First-principles data

Fe(001) in Fm-3m, slab thickness = 18.7 Å / GGA-PBEsol (remark: doubtful) / vacuum work function: 5.06 eV; vs measured: Fe (Im-3m): work function 4.67 eV ((001) face)
TaMo2Cu2Al6 in Cm, neutral Cu antisite on the Al site (Cu_Al) (next to 5 Al, 3 Cu, 2 Mo and 2 Ta), pure-element reservoirs, 33-atom supercell / AM05 (remark: doubtful: it includes the strain energy of another functional's geometry) / formation energy: 1.17 eV
FeSb2, (010) film, roughly 13 angstroms thick / GGA-PBE (remark: doubtful) / vacuum work function: 4.51 eV
RbBr in P4/mmm, (001) biaxial strain, ε∥ = +1% / HSE06@PBE / theoretical max. energy gap near EF: 5.529 eV / theoretical energy separation between the highest filled and lowest empty states: 5.529 eV; vs measured: unstrained RbBr (rocksalt, Fm-3m): band gap 7.4 eV
rock-salt ScP in Fm-3m, neutral O interstitial, 32-atom cell / GGA-PBEsol / maximum change in position of a host atom: 0.409 Å
K4HfCS6(010) in Imm2, slab thickness = 17.0 Å / GGA-PBEsol / specific surface energy: 0.24 J/m2
ordered AlP0.2As0.8 in R3m, Cd substitutional on Al (Cd_Al) (site 1 of 5), 1 out of 15 / GGA-PBEsol / energy of substitution: 1.58 eV
SnSiO4 in Cmmm, F substituting for O (3-fold site), 1 in 16 / GGA-PBE / theoretical max. energy gap near EF: 0.699 eV / theoretical energy separation between the highest filled and lowest empty states: 0.000 eV
NiSe in P4/nmm, sheet, 1-layer / DFT-LDA (remark: doubtful) / formation energy from the elements: -0.07 eV atom⁻¹
ScAlO3 in R32, Ti substituting for Sc, 1 in 8 / r²SCAN (remark: doubtful: it includes the strain energy of another functional's geometry) / energy of substitution: 1.69 eV
GaBAsSb(11-20) in R3m, slab thickness = 5.8 Å / PET-MAD-S 1.6 (machine-learned potential) / specific surface energy: 0.84 J/m2
Ni7Sn4 in P-6m2 / r²SCAN / density of states within about 0.4 eV of the Fermi energy: 0.568 states/eV per atom